Calculated properties

When HfNb2CrC4 (R3m, no. 160) is calculated with PET-OMat-S (machine-learned potential) (remark: without LO-TO splitting), the highest-frequency Γ mode without LO–TO splitting is 647 cm-1. When Sr2H2ClBr (P4mm, no. 99) (under 8 GPa) is calculated with DFT (PBEsol) (remark: without LO-TO splitting), the highest-frequency Γ mode without LO–TO splitting is 1054 cm-1. When wurtzite InN ((11-20) biaxial strain, ε = +0.5%) is calculated with SevenNet-l3i5+D3(BJ) (machine-learned potential) (remark: without LO-TO splitting), the highest-frequency Γ mode without LO–TO splitting is 563 cm-1. Experiment gives InN (F-43m) a highest zone-centre phonon of 457 cm⁻¹ (film, Raman scattering). We ran vdW-DF-cx on rhombohedral graphite (C) ((0001) biaxial strain, ε = +1.5%) (remark: without LO-TO splitting) and found that its highest-frequency Γ mode without LO–TO splitting is 1499 cm-1. Experimentally, unstrained C (diamond, Fd-3m) has a highest zone-centre phonon of 1331 cm⁻¹ (Raman). When Li2O (Pn-3m, no. 224) is calculated with WC (remark: without LO-TO splitting), the highest-frequency Γ mode without LO–TO splitting is 734 cm-1. When Li2O (antifluorite, Fm-3m) is measured, the highest zone-centre phonon is 520 cm⁻¹ (powder, Raman spectroscopy). We ran MACE-MPA-0 (machine-learned potential) on Mg3CuZn2O6 (Cm, no. 8) (remark: without LO-TO splitting) and found that its highest-frequency Γ mode without LO–TO splitting is 549 cm-1. When YIn5N6 (C2/m, no. 12) is calculated with PET-OMat-S (machine-learned potential) (remark: without LO-TO splitting), the highest-frequency Γ mode without LO–TO splitting is 538 cm-1. When ordered Ge0.5Sn0.5O2 (Cmmm, no. 65) is calculated with rigid-ion Morse (force field) (remark: without LO-TO splitting), the highest-frequency Γ mode without LO–TO splitting is 917 cm-1. When Ta2Nb2Si3Ge (Pm, no. 6) is calculated with PET-OMAD-S (machine-learned potential) (remark: without LO-TO splitting), the highest-frequency Γ mode without LO–TO splitting is 422 cm-1. When CaCd2S3 (Cmmm, no. 65) is calculated with WC (remark: without LO-TO splitting), the highest-frequency Γ mode without LO–TO splitting is 318 cm-1. When ordered Zn0.5Hg0.5Te (R3m, no. 160) ((0001) biaxial strain, ε = -1%) is calculated with DFT (PBE) (remark: without LO-TO splitting), the highest-frequency Γ mode without LO–TO splitting is 165 cm-1. We ran EAM (force field) on TiMoCu (F-43m, no. 216) (remark: without LO-TO splitting) and found that its highest-frequency Γ mode without LO–TO splitting is 223 cm-1. When ordered Al0.75Ga0.25N (Pm-3m, no. 221) (under 4 GPa) is calculated with DFT (PBEsol) (remark: without LO-TO splitting), the highest-frequency Γ mode without LO–TO splitting is 689 cm-1. When SrCaBi (I4/mmm, no. 139) is calculated with SevenNet-0 (machine-learned potential) (remark: without LO-TO splitting), the highest-frequency Γ mode without LO–TO splitting is 149 cm-1. We ran MACE-MPA-0 (machine-learned potential) on ordered Cd0.5Zn0.5Te (R3m, no. 160) ((0001) biaxial strain, ε = -2.25%) (remark: without LO-TO splitting) and found that its highest-frequency Γ mode without LO–TO splitting is 160 cm-1. When Ni2CuSn (Amm2, no. 38) is calculated with PET-OMat-S (machine-learned potential) (remark: without LO-TO splitting), the highest-frequency Γ mode without LO–TO splitting is 243 cm-1. We ran r2SCAN meta-GGA on beta-NiZn (Pm-3m) (-3.6% uniaxial strain along [001], other dimensions held) (remark: without LO-TO splitting) and found that its highest-frequency Γ mode without LO–TO splitting is 271 cm-1. We ran MACE-MPA-0 (machine-learned potential) on Ni3Pd3Sn2 (Pmm2, no. 25) (remark: without LO-TO splitting) and found that its highest-frequency Γ mode without LO–TO splitting is 210 cm-1. We ran DFT (PBE) on cubic perovskite PbSnO3 (remark: without LO-TO splitting) and found that its highest-frequency Γ mode without LO–TO splitting is 636 cm-1. When alpha-SnO (P4/nmm, no. 129) is calculated with DFT-LDA (remark: without LO-TO splitting), the highest-frequency Γ mode without LO–TO splitting is 472 cm-1. We ran PBEsol+D3(BJ) on wurtzite CdSe (P63mc) (+0.5% uniaxial strain along [0001]) (remark: without LO-TO splitting) and found that its highest-frequency Γ mode without LO–TO splitting is 202 cm-1. We ran DFT (PBE) on ordered In0.5Sc0.5N (P3m1, no. 156) (under 6 GPa) (remark: without LO-TO splitting) and found that its highest-frequency Γ mode without LO–TO splitting is 571 cm-1. We ran SevenNet-0 (machine-learned potential) on Ba3Sc2O5F2 (I4/mmm) (remark: without LO-TO splitting) and found that its highest-frequency Γ mode without LO–TO splitting is 672 cm-1. When monoclinic InSe (C2/m) (at 1.5 GPa) is calculated with PET-OMat-S+D3(BJ) (machine-learned potential) (remark: doubtful; without LO-TO splitting), the highest-frequency Γ mode without LO–TO splitting is 214 cm-1. Measurements on InSe (gamma (layered), R3m) at ambient pressure find a highest zone-centre phonon of 227 cm⁻¹ (Raman). We ran r2SCAN+D3(BJ) on AgNO2 (Imm2, no. 44) (uniaxial [100] strain of -1.2%) (remark: without LO-TO splitting) and found that its highest-frequency Γ mode without LO–TO splitting is 1323 cm-1. When TaCrN2 (P-3m1, no. 164) is calculated with SevenNet-l3i5 (machine-learned potential) (remark: without LO-TO splitting), the highest-frequency Γ mode without LO–TO splitting is 466 cm-1. We ran r2SCAN meta-GGA on ScYAl2N4 (P4/mmm, no. 123) (remark: without LO-TO splitting) and found that its highest-frequency Γ mode without LO–TO splitting is 781 cm-1. When NaCl-type CsBr ((001) biaxial strain, ε = -1.5%) is calculated with DFT (PBE) (remark: without LO-TO splitting), the highest-frequency Γ mode without LO–TO splitting is 72 cm-1. Experiment gives unstrained CsBr (Pm-3m) a highest zone-centre phonon of 76.39 cm⁻¹ (measured phonon dispersion). We ran MACE-MPA-0 (machine-learned potential) on AgAl3 (P4/mmm, no. 123) (remark: without LO-TO splitting) and found that its highest-frequency Γ mode without LO–TO splitting is 251 cm-1. When In5AlP6 (P-4m2, no. 115) is calculated with DFT (PBEsol) (remark: without LO-TO splitting), the highest-frequency Γ mode without LO–TO splitting is 405 cm-1. When NbWSi4 (Amm2) is calculated with PET-OMat-S (machine-learned potential) (remark: without LO-TO splitting), the highest-frequency Γ mode without LO–TO splitting is 374 cm-1. When MnHgSSe (P3m1, no. 156) is calculated with MACE-MPA-0 (machine-learned potential) (remark: without LO-TO splitting), the highest-frequency Γ mode without LO–TO splitting is 259 cm-1.